DFT results

compound; symmetry; case; method; remark; result; experiment
NiO; F-43m; using the ZnO cell parameters; PBEsol; -; net magnetic moment μ 0.97 μB per atom; -
Cu2CdMnCl6; R3; -; PBE; -; largest atomic spin magnetic moment 4.300 μB; -
CsKS; F-43m; -; r²SCAN+D4; -; conduction-band effective mass 0.37 m₀; -
MnFeCo6; P4/mmm; (100)-plane biaxial strain: +2.4%; PBEsol; doubtful; spin polarization near EF -11.35 %; -
HfZr2MoSi4; Pmmm; -; PBEsol; -; density of states within about 0.2 eV of the Fermi energy 0.591 states/eV per atom; -
B2O3; R-3c; -; HSE06@PBE; -; calculated minimum direct energy gap 6.901 eV; -
TiMoN2; P-6m2; -; PET-OMAD-S (machine-learned potential); -; single-crystal elastic constant C44 179.4 GPa; -
CsInMo2O8; P-3m1; -; PET-OMat-S (machine-learned potential); -; mean atomic volume 21.5 Å³ per atom; -
rock salt SrTe; Fm-3m; -; HSE06@PBE; -; calculated E_gap 2.40 eV; smallest direct gap = 3.6 eV (optical spectroscopy)
Ca2Ni3O5; Immm; -; PBE; -; net magnetic moment μ 0.33 μB per atom; -
Rb2HgF4; I4/mmm; at 1 GPa; r2SCAN; -; "a-axis length 4.547 angstrom; unit-cell edge length c 13.69 angstrom; volumetric mass density 5.251 g/cm3; mean nearest-neighbour distance 2.376 angstrom; distance from mercury to the closest atom in its first coordination shell 2.257 angstrom; longest center-to-vertex distance in the Hg coordination polyhedron 2.273 angstrom"; Rb2HgF4 (I4/mmm) at ambient pressure: a = 4.556 Å (single crystal, single-crystal diffraction)
ordered Sn0.25Si0.25Ge0.5; P-4m2; uniaxial ε_[100] = -3%, ε⊥ = 0; PBE+D3(BJ); -; "E(ε) − E(0) 9.141 meV/atom; uniaxial stress σ (positive in tension) -3.824 GPa"; -
YTaO4; P-4m2; -; HSE06@PBE; -; calculated minimum direct energy gap 4.743 eV; YTaO4 (C2/c): band gap = 5.0 eV (transmittance)
K2Na6Mn5O10; Cm; -; PBE+U; -; enthalpy of formation -1.70 eV/atom; -
NbWS2Se2; P-6m2; pressurized to 1 GPa; GFN1-xTB (tight binding); -; density of states within about 0.2 eV of the Fermi energy 0.823 states/eV per atom; -
CoZnSe2; Cm; -; PBEsol; -; net magnetic moment μ 0.00 μB per atom; -